{"formula": "Al2ZrO5 (aluminum zirconium oxide)", "sg": "Cmcm", "case": "[100], [001] shear strain component = +2.25%", "xc": "r²SCAN", "directionally averaged hole effective mass (harmonic mean) [m_e]": 1.176, "strain energy Es [meV/atom]": 1.944, "shear stress τ [GPa]": 2.455}
{"formula": "BeZn3S4", "sg": "P3m1", "case": "+1% biaxial strain in the (11-20) plane", "xc": "PBEsol", "directionally averaged hole effective mass (harmonic mean) [m_e]": 0.508, "strain energy Es [meV/atom]": 1.499, "⟨σ∥⟩ (tension positive) [GPa]": 1.503}
{"formula": "tantala (Ta2O5)", "sg": "Pmmn", "xc": "PBEsol", "directionally averaged hole effective mass (harmonic mean) [m_e]": 2.181}
{"formula": "MgCd4ZnS6", "sg": "P3m1", "case": "-2.4% biaxial strain in the (10-10) plane", "xc": "GLLB-SC", "directionally averaged hole effective mass (harmonic mean) [m_e]": 0.591}
{"formula": "LaH2Cl", "sg": "P6/mmm", "xc": "PBE", "remark": "doubtful", "directionally averaged hole effective mass (harmonic mean) [m_e]": 0.383}
{"formula": "RbCs4F3Br2", "sg": "P4/mmm", "xc": "PBE", "directionally averaged hole effective mass (harmonic mean) [m_e]": 1.484}
{"formula": "LiNbS3 (lithium niobium sulfide)", "sg": "R3c", "case": "-1.5% equibiaxial strain in (0001)", "xc": "r²SCAN", "directionally averaged hole effective mass (harmonic mean) [m_e]": 0.744, "strain energy Es [meV/atom]": 2.689, "⟨σ∥⟩ (tension positive) [GPa]": -1.490}
{"formula": "ScInSe2Te", "sg": "R3m", "xc": "PBE+D3(BJ)", "remark": "doubtful: the gap is so narrow that the bands may be inverted", "directionally averaged hole effective mass (harmonic mean) [m_e]": 0.348}
{"formula": "HfGeSi4N8", "sg": "Pm", "case": "-2.4% equibiaxial strain in (001)", "xc": "GFN1-xTB (tight binding)", "remark": "doubtful", "directionally averaged hole effective mass (harmonic mean) [m_e]": 2.317}
{"formula": "calcite lutetium borate", "case": "+1% equibiaxial strain in (0001)", "xc": "r2SCAN+D3(BJ)", "directionally averaged hole effective mass (harmonic mean) [m_e]": 1.345}
{"formula": "KLiTa2O6", "sg": "R32", "xc": "PBE", "directionally averaged hole effective mass (harmonic mean) [m_e]": 2.165}
{"formula": "triclinic CaGe2O5", "case": "[010] axis strained uniaxially by -1.5%", "xc": "PBE", "directionally averaged hole effective mass (harmonic mean) [m_e]": 2.682, "strain energy Es [meV/atom]": 0.009, "σ_uniaxial (tensile > 0) [GPa]": -0.122}
{"formula": "orthorhombic magnesium germanium nitride", "sg": "Pna21", "case": "+2% equibiaxial strain in (001)", "xc": "PBEsol", "directionally averaged hole effective mass (harmonic mean) [m_e]": 0.540, "strain energy Es [meV/atom]": 9.063, "⟨σ∥⟩ (tension positive) [GPa]": 6.157}
{"formula": "HfZrN2Br2", "case": "2D form, uniaxial strain εyy = +1.5%, y in-plane and ⊥ shortest lattice vector", "xc": "r²SCAN", "directionally averaged hole effective mass (harmonic mean) [m_e]": 1.635}
{"formula": "CsCdI2Br", "sg": "Fmmm", "xc": "PBE+SOC", "remark": "doubtful", "directionally averaged hole effective mass (harmonic mean) [m_e]": 1.143}
{"formula": "Zn2SeTe", "sg": "Pm", "case": "-1.5% equibiaxial strain in (001)", "xc": "r²SCAN", "directionally averaged hole effective mass (harmonic mean) [m_e]": 0.259, "strain energy Es [meV/atom]": 4.683, "⟨σ∥⟩ (tension positive) [GPa]": -1.904}
{"formula": "Pb3HfTi2O9 (lead hafnium titanium oxide)", "sg": "Cmmm", "xc": "PBEsol", "remark": "doubtful", "directionally averaged hole effective mass (harmonic mean) [m_e]": 0.452}
{"formula": "MgCdTe2 (magnesium cadmium telluride)", "sg": "P3m1", "case": "(0001) plane strained biaxially by +1.5%, remaining dimensions unchanged", "xc": "WC", "directionally averaged hole effective mass (harmonic mean) [m_e]": 0.384}
{"formula": "antifluorite lithium telluride", "sg": "Fm-3m", "case": "pressurized to 2 GPa", "xc": "r²SCAN", "directionally averaged hole effective mass (harmonic mean) [m_e]": 0.474}
{"formula": "Sn2Ge2SeS2Te", "sg": "Pm", "case": "[001] axis strained uniaxially by -1.6%", "xc": "rev-vdW-DF2", "remark": "doubtful: the k-points may have missed a band edge, or a crossing of bands", "directionally averaged hole effective mass (harmonic mean) [m_e]": 0.533}
{"formula": "SnSiO4", "sg": "P2", "xc": "r²SCAN", "remark": "doubtful", "directionally averaged hole effective mass (harmonic mean) [m_e]": 5.545}
{"formula": "SrPbZr2O6", "sg": "Pmm2", "case": "-2.4% uniaxial strain along [010]", "xc": "PBE", "remark": "doubtful", "directionally averaged hole effective mass (harmonic mean) [m_e]": 1.964}
{"formula": "AlSc3O6 (aluminum scandium oxide)", "sg": "R3", "case": "[0001] axis strained uniaxially by -3%", "xc": "PBE", "directionally averaged hole effective mass (harmonic mean) [m_e]": 1.174, "strain energy Es [meV/atom]": 6.847, "σ_uniaxial (tensile > 0) [GPa]": -6.383}
{"formula": "Ge2N2O", "sg": "Imm2", "case": "[010] axis strained uniaxially by -1.5%", "xc": "GLLB-SC", "directionally averaged hole effective mass (harmonic mean) [m_e]": 1.587}
{"formula": "h-boron nitride", "sg": "P63/mmc", "case": "[0001] axis strained uniaxially by +1%", "xc": "r2SCAN+rVV10", "remark": "doubtful", "directionally averaged hole effective mass (harmonic mean) [m_e]": 1.026}
{"formula": "Ge2SiN4", "sg": "Cc", "case": "(100) plane strained biaxially by +3%, remaining dimensions unchanged", "xc": "LDA", "remark": "doubtful", "directionally averaged hole effective mass (harmonic mean) [m_e]": 1.404}
{"formula": "ZnSnGe2O7", "sg": "C2", "xc": "mBJ", "directionally averaged hole effective mass (harmonic mean) [m_e]": 2.485}
{"formula": "Pb3ZrTi2O9 (lead zirconium titanium oxide)", "sg": "Cmmm", "xc": "PBE+U", "remark": "doubtful", "directionally averaged hole effective mass (harmonic mean) [m_e]": 0.495}
{"formula": "sodium azide (NaN3)", "sg": "C2/m", "case": "pressurized to 4.5 GPa", "xc": "rev-vdW-DF2", "directionally averaged hole effective mass (harmonic mean) [m_e]": 2.290}
{"formula": "CaMg2Bi2", "sg": "P-3m1", "case": "+0.5% biaxial strain in the (0001) plane", "xc": "PBEsol", "directionally averaged hole effective mass (harmonic mean) [m_e]": 0.085, "strain energy Es [meV/atom]": 0.360, "⟨σ∥⟩ (tension positive) [GPa]": 0.414, "experiment": "unstrained CaMg2Bi2 (P-3m1): hole mass 0.46 m_e (single crystal, density-of-states mass from room-temperature Seebeck and Hall data)"}
{"formula": "PbFCl-type SrFBr", "case": "[001], [110] shear strain component = +5.4%", "xc": "LDA", "directionally averaged hole effective mass (harmonic mean) [m_e]": 1.118, "strain energy Es [meV/atom]": 6.123, "shear stress τ [GPa]": 1.800}
{"formula": "WMoSe2Te2", "sg": "P3m1", "case": "+1.5% [11-20] uniaxial strain, lateral dimensions fixed", "xc": "RPBE", "directionally averaged hole effective mass (harmonic mean) [m_e]": 1.073}